Compound, Symmetry, System, measured, Theory, Remark, Result
wolframite InTaO4, P2/c, +0.5% biaxial strain in the (001) plane, "InTaO4 (wolframite, P2/c): a = 4.826, b = 5.775, c = 5.155 Å (powder XRD, on the paper's own axes)", HSE06 hybrid DFT, -, a 4.861 Å; b-axis lattice constant 5.827 Å; lattice parameter c 5.141 Å; calculated density 8.207 g cm⁻³; average nearest-neighbor distance 1.961 Å; shortest In–X distance (X in the first shell) 2.134 Å
ordered Sn0.25Si0.75, P3m1, -0.75% (0001) biaxial strain, -, r2SCAN meta-GGA, -, a 3.995 Å; lattice parameter c 6.703 Å; calculated density 3.637 g cm⁻³; average nearest-neighbor distance 2.414 Å; shortest Sn–X distance (X in the first shell) 2.518 Å; longest Sn–neighbour distance in the first coordination sphere 2.603 Å
ordered Mg0.5Hg0.5S, P-4m2, at 2 gigapascals, -, GGA-PBEsol, -, a 4.082 Å; lattice parameter c 5.559 Å; calculated density 5.181 g cm⁻³; average nearest-neighbor distance 2.445 Å; shortest Mg–X distance (X in the first shell) 2.419 Å; longest Mg–neighbour distance in the first coordination sphere 2.419 Å
ordered In0.25Ga0.75P0.75Sb0.25, R3m, -, -, r2SCAN meta-GGA, -, a 4.056 Å; lattice parameter c 39.90 Å; calculated density 4.721 g cm⁻³; average nearest-neighbor distance 2.424 Å; shortest Sb–X distance (X in the first shell) 2.556 Å; longest Sb–neighbour distance in the first coordination sphere 2.643 Å
RbCdYBr5Cl, P1, -, -, r2SCAN meta-GGA, -, a 7.113 Å; b-axis lattice constant 7.143 Å; lattice parameter c 7.509 Å; calculated density 3.593 g cm⁻³; average nearest-neighbor distance 2.792 Å; shortest Y–X distance (X in the first shell) 2.631 Å
α-TeO2, P41212, -, "a = 4.812, c = 7.616 Å (diffraction), density 5.99 g/cm³ (tetragonal, 298 K, X-ray density)", r2SCAN meta-GGA, -, a 4.845 Å; lattice parameter c 7.703 Å; calculated density 5.863 g cm⁻³; average nearest-neighbor distance 1.885 Å; shortest O–X distance (X in the first shell) 1.885 Å; longest O–neighbour distance in the first coordination sphere 2.126 Å
CaAuLi, Imm2, at 6 gigapascals, -, r2SCAN meta-GGA, -, a 4.340 Å; b-axis lattice constant 7.217 Å; lattice parameter c 7.497 Å; calculated density 6.901 g cm⁻³; average nearest-neighbor distance 2.706 Å; shortest Li–X distance (X in the first shell) 2.537 Å
Hf2GeAs3, P-4m2, -, -, r2SCAN meta-GGA, -, a 3.697 Å; lattice parameter c 8.174 Å; calculated density 9.729 g cm⁻³; average nearest-neighbor distance 2.719 Å; mean interatomic distance between germanium and its 8 nearest neighbouring atoms 2.741 Å
Mg2ZnO3, Immm, at 4 gigapascals, -, r2SCAN meta-GGA, -, a 2.968 Å; b-axis lattice constant 4.190 Å; lattice parameter c 8.894 Å; calculated density 4.863 g cm⁻³; average nearest-neighbor distance 2.080 Å; shortest Zn–X distance (X in the first shell) 2.095 Å
SrZnOTe, P63mc, -, -, r2SCAN meta-GGA, -, a 4.189 Å; lattice parameter c 12.40 Å; calculated density 5.228 g cm⁻³; average nearest-neighbor distance 2.235 Å
Y2ZnGa, Immm, -, -, r2SCAN meta-GGA, -, a 5.034 Å; b-axis lattice constant 5.039 Å; lattice parameter c 7.132 Å; calculated density 5.744 g cm⁻³; average nearest-neighbor distance 3.085 Å; mean interatomic distance between gallium and its 8 nearest neighbouring atoms 3.086 Å
In2PbBr2I2, C2/m, -, -, HSE06 hybrid DFT, -, a 16.34 Å; b-axis lattice constant 4.477 Å; lattice parameter c 8.392 Å; calculated density 5.013 g cm⁻³; average nearest-neighbor distance 3.184 Å; conventional unit-cell parameter β 113.4 deg
Ge3S5Se, Cm, +2% biaxial strain in the (001) plane, -, r2SCAN+rVV10, -, a 13.59 Å; b-axis lattice constant 3.515 Å; lattice parameter c 8.326 Å; calculated density 4.034 g cm⁻³; average nearest-neighbor distance 2.396 Å; shortest Se–X distance (X in the first shell) 2.509 Å
Ga2Al2PSb2As, C2, -, -, HSE06 hybrid DFT, -, a 8.300 Å; b-axis lattice constant 11.66 Å; lattice parameter c 5.868 Å; calculated density 4.487 g cm⁻³; average nearest-neighbor distance 2.467 Å; conventional unit-cell parameter β 135.0 deg
YNi2GeSb, Fmm2, -, -, GGA-PBEsol, -, a 5.799 Å; b-axis lattice constant 5.810 Å; lattice parameter c 10.24 Å; calculated density 7.716 g cm⁻³; average nearest-neighbor distance 2.506 Å; mean interatomic distance between antimony and its 5 nearest neighbouring atoms 2.513 Å
ThOHI, R-3m, -, -, r2SCAN+D3(BJ), -, a 3.992 Å; lattice parameter c 34.50 Å; calculated density 7.865 g cm⁻³; average nearest-neighbor distance 2.534 Å
Mn2AlB2 MAB phase, Cmmm, +2% [100] uniaxial strain, "Mn2AlB2 (orthorhombic Fe2AlB2-type MAB phase, Cmmm): a = 2.918, b = 11.038, c = 2.893 Å (single crystal, on the paper's own axes)", r2SCAN meta-GGA, -, a 2.926 Å; b-axis lattice constant 10.93 Å; lattice parameter c 2.807 Å; calculated density 5.864 g cm⁻³; average nearest-neighbor distance 2.003 Å; shortest Mn–X distance (X in the first shell) 2.131 Å
Cu3VS2Te2, Cmm2, -, -, r2SCAN meta-GGA, -, a 7.799 Å; b-axis lattice constant 8.202 Å; lattice parameter c 5.620 Å; calculated density 5.182 g cm⁻³; average nearest-neighbor distance 2.323 Å
ordered Hf0.5Ti0.5Pd2Al, P-6m2, -, -, r2SCAN meta-GGA, -, a 4.237 Å; lattice parameter c 8.391 Å; calculated density 8.989 g cm⁻³; average nearest-neighbor distance 2.609 Å
roquesite (CuInS2), -, at 3 gigapascals, "CuInS2 (I-42d) at ambient pressure: a = 5.523, c = 11.12 Å; CuInS2 (chalcopyrite, I-42d) at ambient pressure: density 4.71 g/cm³", r2SCAN meta-GGA, -, a 5.452 Å; lattice parameter c 11.01 Å; calculated density 4.922 g cm⁻³; average nearest-neighbor distance 2.325 Å; shortest Cu–X distance (X in the first shell) 2.278 Å; longest Cu–neighbour distance in the first coordination sphere 2.278 Å
MoRuIrO6, P3m1, -0.5% (0001) biaxial strain, -, r2SCAN meta-GGA, -, a 3.463 Å; lattice parameter c 8.339 Å; calculated density 9.302 g cm⁻³; average nearest-neighbor distance 2.078 Å; shortest O–X distance (X in the first shell) 2.039 Å; longest O–neighbour distance in the first coordination sphere 2.451 Å
MnFe2Co3, P4/mmm, -, -, GGA-PBEsol, -, a 2.812 Å; lattice parameter c 8.445 Å; calculated density 8.542 g cm⁻³; average nearest-neighbor distance 2.425 Å
F, Fmmm, -, -, HSE06+D3, doubtful: two programs disagree under rVV10, a 3.285 Å; b-axis lattice constant 5.294 Å; lattice parameter c 7.331 Å; average nearest-neighbor distance 1.389 Å; shortest F–X distance (X in the first shell) 1.389 Å; longest F–neighbour distance in the first coordination sphere 1.389 Å
SiHF3, Cmc21, at 1.5 gigapascals, -, HSE06+D3, -, a 5.579 Å; b-axis lattice constant 5.827 Å; lattice parameter c 8.032 Å; calculated density 2.190 g cm⁻³; average nearest-neighbor distance 1.526 Å; shortest H–X distance (X in the first shell) 1.447 Å